Calculations on tetragonal Mg2LiAlTe4 (I-42m) with DFT-HSE06 yield a density of 3.859 g/cm³, a mean distance to the nearest neighbour of 2.687 Å, a lattice constant a of 6.424 Å, a lattice constant c of 12.36 Å and a mean distance from the Li site to its 4 nearest neighbours of 2.789 Å.

With MACE-MPA-0 (machine-learned potential), we obtain for Co2Al3 (I4/mmm) a volume of 12.2 Å³/atom.

With DFT-r2SCAN, we obtain for monoclinic Cu3AgZn2Si2Se8 (C2) a formation energy of -0.47 eV/atom.

Calculations on orthorhombic Ag2S3 (Fdd2) with MS1 (remark: doubtful: it relaxed to a cell whose proportions differ from the given one's by over 8%) yield a volume of 25.2 Å³/atom.

Calculations on trigonal Hf2SSe3 (P3m1) (under biaxial strain of -3% in the (0001) plane) with rev-vdW-DF2 yield a computed band gap of 0.00 eV. Measurements on unstrained Hf2SSe3 (alloy, P-3m1) find a band gap of 1.35 eV (300 K, optical absorption edge).

Calculations on rhombohedral KCN (potassium cyanide) (R3m) with TM yield a volume of 18.4 Å³/atom.

Calculations on IrPtNi2Al4 (I4mm) with TM yield a density of states within about 0.2 eV of the Fermi level of 0.459 states/eV per atom.

Calculations on trigonal SrScPt2Ga2 (P-3m1) with DFT-PBEsol (remark: without LO-TO splitting) yield a highest zone-center phonon frequency of 235 cm-1.

Calculations on SbTeSe3 (P21/m) (at 1.5 GPa) with DFT-r2SCAN (remark: doubtful: the cell's symmetry or starting geometry may have kept it from a lower structure) yield a reflectance at 589 nm of 40.78 %, a refractive index at 589 nm of 2.846, an extinction coefficient at 589 nm of 2.105, a refractive index at 193 nm of 1.196 and an extinction coefficient at 193 nm of 1.705.

With DD-RSH-CAM, we obtain for SrCaBi4O8 (Cm) a computed smallest direct gap of 4.626 eV and a median energy of the optical transitions of 8.360 eV.

Calculations on monoclinic NbCr2MnO8 (Cm) with DFT-PBEsol yield a volume of 11.5 Å³/atom.

Calculations on monoclinic H2HgF4 (C2/m) with HSE06+D3(BJ) yield a computed smallest direct gap of 5.106 eV.

Calculations on orthorhombic Zn2Pd3Pt3 (Pmmm) with SevenNet-0 (machine-learned potential) yield a bulk modulus of 176 GPa.

Calculations on LiICl2 (P63/mmc) with GW (G0W0 from r2SCAN) yield a computed band gap of 3.52 eV.

Calculations on orthorhombic Pb3ZnS4 (Pmn2_1) (lattice fixed to that of Pb3SnS4) with DFT-HSE06 yield a computed band gap of 1.76 eV.

Calculations on CaAgSb (Pnma) (+1.5% biaxial strain in the (001) plane, other dimensions held) with DFT-HSE06 yield a mean distance to the nearest neighbour of 2.998 Å, a shortest distance from Sb to its first shell of neighbours of 2.887 Å and a longest distance from Sb to its first shell of neighbours of 3.336 Å.

With DFT-PBEsol, we obtain for cubic Ti3Ru (Fm-3m) a volume of 15.0 Å³/atom.

With PET-MAD-S 1.6 (machine-learned potential), we obtain for tetragonal calcium titanium oxide perovskite (+2.25% shear, axes [100] and [001]) an energy relative to the unstrained cell of -2.763 meV/atom and a shear stress of 1.964 GPa.

Calculations on orthorhombic Ca2CdAsBi (Cmc2_1) with DFT-HSE06 yield a volume of 28.2 Å³/atom.

With DFT-HSE06, we obtain for CsAgO2 (Pmmm) a volume of 19.9 Å³/atom.

With DFT-r2SCAN, we obtain for tetragonal Sc4AlInSi4 (P4/m) (+4.5% shear, axes [110] and [001]) a reflectance at 589 nm of 52.11 %, a refractive index at 589 nm of 3.816, an extinction coefficient at 589 nm of 2.946, a refractive index at 193 nm of 1.573 and an extinction coefficient at 193 nm of 2.425.

With DFT-HSE06, we obtain for NbAu2 (P6/mmm) a computed band gap of 0.00 eV.

With DFT-PBEsol, we obtain for Nb8Mn (Fmmm) (at 4 GPa) a density of states within about 0.2 eV of the Fermi level of 1.091 states/eV per atom.

Calculations on tetragonal Ga7N2P5 (I-4m2) with DFT-PBEsol yield a mean electron effective mass of 0.08 m_e.